Al4P3N (space group P-43m)
functional: r2SCAN
volume: 17.4 Å³ per atom

K2Ge2Br3I3 (space group Pmmm), under 1.5 GPa
functional: PBE
volume: 35.7 Å³ per atom

RuIr (space group P-6m2)
functional: SCAN
remark: doubtful
density of states within about 0.2 eV of the Fermi level: 0.831 states/eV per atom

ScTiO3 (space group R-3c)
functional: PBE
volume: 11.1 Å³ per atom

FeCoNi6 (space group P4/mmm)
functional: MEAM (force field)
volume: 11.1 Å³ per atom

chalcopyrite CuAlS2, +2% [001] uniaxial strain, lateral dimensions fixed
functional: LDA
calculated smallest direct gap: 2.050 eV
experiment: unstrained CuAlS2 (chalcopyrite, I-42d): band gap 3.49 eV (300 K, direct, electroreflectance)

MnFeCoAl (space group F-43m)
functional: PBE
calculated band gap: 0.00 eV

Al4As3Sb (space group R3m), under 2 GPa
functional: GFN1-xTB (tight binding)
volume: 21.9 Å³ per atom

In5ScN6 (space group Pmm2)
functional: GFN1-xTB (tight binding)
lowest optical phonon at the zone centre (negative if imaginary): 32.02 cm⁻¹

MgScYO4 (space group Aem2), under 3 GPa
functional: PBE
lattice constant a: 5.440 Å
lattice constant b: 5.417 Å
lattice constant c: 11.31 Å
density: 4.428 g/cm³
mean distance to the nearest neighbour: 2.003 Å
shortest distance from O to its first shell of neighbours: 1.960 Å

Ag4SeTe (space group Pc), at 1 GPa
functional: PBEsol
volume: 20.4 Å³ per atom

Sc2Ga2P2SbAs (space group Pmm2)
functional: PBE
density of states within about 0.2 eV of the Fermi level: 0.137 states/eV per atom

In2SbCl (space group Pmn21), +2% [010] uniaxial strain, lateral dimensions fixed
functional: PBEsol
remark: without LO-TO splitting
highest zone-center phonon: 212 cm⁻¹

InAlO3 (space group P63/mmc)
functional: HSEsol
calculated band gap: 3.92 eV

Hf3Nb3SnSb (space group R3)
functional: PET-OMat-S (machine-learned potential)
shear modulus (Hill average): 37.63 GPa
Young's modulus (Hill average): 102.7 GPa
elastic constant C11: 171.9 GPa
elastic constant C12: 95.10 GPa
elastic constant C13: 108.7 GPa
elastic constant C33: 171.7 GPa

ZrSiC2 (space group R3m), +2.25% uniaxial strain along [0001], other dimensions held
functional: PET-MAD-S 1.6+D3(BJ) (machine-learned potential)
energy relative to the unstrained cell: 7.163 meV/atom
uniaxial stress, positive in tension: 7.549 GPa

rock-salt CsCl (space group Fm-3m), under uniaxial strain of +1% in the [110] direction
functional: PET-OMAD-S (machine-learned potential)
volume: 41.0 Å³ per atom
experiment: unstrained CsCl (Fm-3m): volume 43.24 Å³/atom (diffraction)

Y3In4N7 (space group C2/m)
functional: PBE
remark: doubtful: it includes the strain energy of another functional's geometry
formation energy: -0.60 eV per atom

Al3As2Sb (space group P3m1)
functional: PBE+D3(BJ)
calculated band gap: 0.78 eV

Mg4Hg3O7 (space group R-3m)
functional: PBE
formation energy: -1.51 eV per atom

AuHgPbP2 (space group Cm)
functional: PET-OMat-S (machine-learned potential)
volume: 23.7 Å³ per atom

Pt3TeSSe4, 2D sheet, uniaxially strained by +1.6% along a shortest lattice vector
functional: HSE06@PBE
remark: doubtful
electron affinity: 4.41 eV

SiC (space group R-3m), under uniaxial strain of +1.6% in the [11-20] direction
functional: AM05
remark: without LO-TO splitting
highest zone-center phonon: 931 cm⁻¹
experiment: unstrained SiC (3C (zinc blende), F-43m): highest zone-centre phonon 797.5 cm⁻¹ (292 K, FTIR reflectance)

MgCdZn2O4 (space group Amm2), +1.6% [010] uniaxial strain, lateral dimensions fixed
functional: PBEsol
remark: without LO-TO splitting
highest zone-center phonon: 568 cm⁻¹